First-principles data

compound  symmetry  system  measured  functional  remark  result
PtAg  P4/nmm  -  -  SCAN  -  volume 15.7 Å³/atom
Hf3SSe4Te  P3m1  +0.5% uniaxial strain along [11-20]  -  r2SCAN+D3(BJ)  -  mean transverse strain -0.090 %
La3YRh4  Cm  -  -  HSE12+SOC  -  volume 22.8 Å³/atom
InPt2Zn  Pmm2  +0.5% biaxial strain in the (010) plane  -  DFT (PBEsol)  without LO-TO splitting  top optical phonon 197 cm-1
In4SrBaO8  Pm  -  -  r2SCAN+D3(BJ)  doubtful: it includes the strain energy of another functional's geometry  energy of formation -2.21 eV/atom
ordered Sc0.5Al0.5N  R-3m  at 2.5 GPa  -  GAM  -  volume 9.9 Å³/atom
Ga2Y  Cmcm  -  Ga2Y (P6/mmm): volume = 21.10 Å³/atom (diffraction)  r2SCAN meta-GGA  -  volume 21.4 Å³/atom
AlGa2InP4  Pmm2  -  -  vdW-DF3-opt2  -  volume 21.8 Å³/atom
rock-salt ZrN  Fm-3m  +1.6% biaxial strain in the (110) plane  ZrN (Fm-3m): plasma energy = 8.07 eV (film, 295 K, Drude-Lorentz fit to published optical spectra)  r2SCAN+SOC  -  density of states within about 0.2 eV of the Fermi level 0.327 states/eV per atom; mean Fermi velocity 10.15 10⁵ m/s; Drude plasma energy (mean over directions) 8.634 eV; resistivity times mean free path, ρλ (mean over directions) 7.016 10⁻¹⁶ Ω m²
FeSi2  P42/mnm  on the lattice of FeGe2  unstrained FeSi2 (β, Cmce): smallest direct gap = 0.85 eV  LAK  -  calculated smallest direct gap 1.477 eV
CoRhFeSi  F-43m  -2% uniaxial strain along [001]  -  MACE-MPA-0 (machine-learned potential)  without LO-TO splitting  top optical phonon 278 cm-1
CrRbF6  R-3  -  -  r2SCAN+rVV10  -  net moment 0.12 μB/atom